{"formula": "Zn6SSe2Te3", "sg": "Pm", "case": "+3% biaxial strain in the (001) plane", "xc": "PET-OMat-S (machine-learned potential)", "volume [Å³ per atom]": 27.0}
{"formula": "Hg3Cd2Se5", "sg": "R-3m", "xc": "MVS", "remark": "doubtful", "density of states within about 0.2 eV of the Fermi level [states/eV per atom]": 0.251}
{"formula": "ZnIn2GeO6", "sg": "R3", "case": "-2.4% uniaxial strain along [0001], other dimensions held", "xc": "r²SCAN", "energy relative to the unstrained cell [meV/atom]": 4.887, "uniaxial stress, positive in tension [GPa]": -5.367}
{"formula": "MgBi2O6", "sg": "Cmmm", "xc": "GGA-PBEsol", "energy relative to the P42/mnm order [meV/atom]": 50.89}
{"formula": "V₄O₉", "sg": "No. 62", "case": "uniaxial strain ∥ [010]: +1.5%", "xc": "HISS", "net magnetic moment [μB per atom]": 0.15}
{"formula": "PdAuCu₂In₈", "sg": "No. 139", "xc": "r²SCAN", "formation energy [eV per atom]": -0.24}
{"formula": "Ru₇GeSi₆", "sg": "No. 123", "xc": "MACE-MPA-0 (machine-learned potential)", "elastic constant C44 [GPa]": 84.63, "Poisson's ratio (Hill average)": 0.336, "longitudinal speed of sound in a polycrystal [km/s]": 7.146, "transverse speed of sound in a polycrystal [km/s]": 3.550, "elastic Debye temperature [K]": 507.2}
{"formula": "Ca₂RuAsO₆", "sg": "No. 12", "xc": "r²SCAN", "mean distance from the As site to its 6 nearest neighbours [Å]": 1.852}
{"formula": "ZnGa₂GeN₄", "sg": "No. 121", "xc": "N12", "shear modulus (Hill average) [GPa]": 107.0, "Young's modulus (Hill average) [GPa]": 269.5, "elastic constant C11 [GPa]": 269.0, "elastic constant C12 [GPa]": 138.7, "elastic constant C13 [GPa]": 147.2}
{"formula": "SrMn₂Te₃", "sg": "No. 164", "xc": "MS2", "remark": "not the ground state; doubtful: it includes the strain energy of another functional's geometry", "formation energy [eV per atom]": -0.66}
{"formula": "Sr3MoO6", "sg": "C2/m", "case": "at 10 GPa", "xc": "HSE", "volume [Å³ per atom]": 13.7}
{"formula": "ZrTi3Ni4In2Sb2", "sg": "C2", "xc": "r²SCAN", "formation energy [eV per atom]": -0.58}
{"formula": "Co₂Cu₂Ni", "sg": "No. 2", "case": "ordered P1̄ structure with 50% unlike-atom pairs", "xc": "HSE", "computed band gap [eV]": 0.00}
{"formula": "Ga₂SiO", "sg": "No. 122", "xc": "TPSS", "remark": "doubtful: it includes the strain energy of another functional's geometry", "formation energy [eV per atom]": -0.54}
{"formula": "Ti₂CrIr₂CuGa₂", "sg": "No. 115", "case": "uniaxial strain ∥ [100]: +1%", "xc": "SevenNet-l3i5 (machine-learned potential)", "volume [Å³ per atom]": 14.0}
{"formula": "PdNiCuSn", "sg": "Pmmm", "case": "+2.4% shear strain between [001] and [010]", "xc": "r²SCAN-L", "density of states within about 0.2 eV of the Fermi level [states/eV per atom]": 0.447, "mean Fermi velocity [10⁵ m/s]": 5.778, "energy relative to the unstrained cell [meV/atom]": 1.340, "shear stress [GPa]": 1.265}
{"formula": "Sn₃Zr₂SSe₉", "sg": "No. 156", "case": "uniaxial strain ∥ [112̄0]: +3%", "xc": "HSE06+D3", "computed band gap [eV]": 0.90}
{"formula": "Cr₂SSe₂", "sg": "No. 166", "xc": "rev-vdW-DF2", "density [g/cm³]": 5.204, "mean distance to the nearest neighbour [Å]": 2.469, "lattice constant a [Å]": 3.517, "lattice constant c [Å]": 26.27, "mean distance from the Cr site to its 6 nearest neighbours [Å]": 2.494}
{"formula": "Ni₂PbGa₂", "sg": "No. 194", "xc": "r²SCAN", "bulk modulus [GPa]": 107}
{"formula": "VAg₈", "sg": "No. 139", "xc": "WC", "density of states within about 0.2 eV of the Fermi level [states/eV per atom]": 0.700, "spin polarisation near the Fermi level [%]": 48.88, "largest spin moment on one atom [μB]": 2.478}
{"formula": "Zn₂In₂GaGe", "sg": "No. 1", "case": "under biaxial strain of -0.8% in the (001) plane", "xc": "HISS+SOC", "computed band gap [eV]": 0.00}
{"formula": "LaInGeN₂O₂", "sg": "No. 156", "xc": "GGA-PBEsol", "computed smallest direct gap [eV]": 1.182}
{"formula": "CuCoBr₂I₂", "sg": "No. 1", "xc": "GGA-PBEsol", "volume [Å³ per atom]": 29.8}
{"formula": "LiO2Cl", "sg": "Cmcm", "observed": "LiO2Cl (P42/ncm): volume 14.35 Å³/atom (293 K, diffraction)", "xc": "rev-vdW-DF2", "volume [Å³ per atom]": 13.9}
{"formula": "rhombohedral LaNiO₃", "observed": "band gap 0 eV (a metal, no gap)", "xc": "LAK", "computed band gap [eV]": 0.00}
{"formula": "Ti3Co4", "sg": "I4/mmm", "xc": "SevenNet-l3i5 (machine-learned potential)", "remark": "doubtful: it relaxed to a cell whose proportions differ from the given one's by over 8%", "bulk modulus [GPa]": 225}
{"formula": "YPd₂Tl₃", "sg": "No. 191", "xc": "r²SCAN", "density of states within about 0.2 eV of the Fermi level [states/eV per atom]": 0.441}
{"formula": "YGa₁₂", "sg": "No. 225", "xc": "GGA-PBEsol", "Poisson's ratio (Hill average)": 0.351, "longitudinal speed of sound in a polycrystal [km/s]": 3.908, "transverse speed of sound in a polycrystal [km/s]": 1.873, "elastic Debye temperature [K]": 221.6}
{"formula": "Sr₂CrO₃H", "sg": "No. 71", "xc": "HSE12s", "remark": "not the ground state; doubtful", "computed band gap [eV]": 2.90}
{"formula": "CH₃Cl", "sg": "No. 14", "xc": "rev-vdW-DF2", "remark": "doubtful: the cells may differ in a second way, such as a distortion that only some of them made, so their differences needn't come from the stated change", "hole mass (harmonic mean over directions) [m_e]": 4.322}
{"formula": "Ge5MoRh4", "sg": "P4/mmm", "xc": "PET-OMat-S (machine-learned potential)", "formation energy [eV per atom]": -0.25}
{"formula": "NaBiS₂", "sg": "No. 141", "case": "uniaxial strain ∥ [110]: +1%", "xc": "GGA-PBEsol", "volume [Å³ per atom]": 23.0}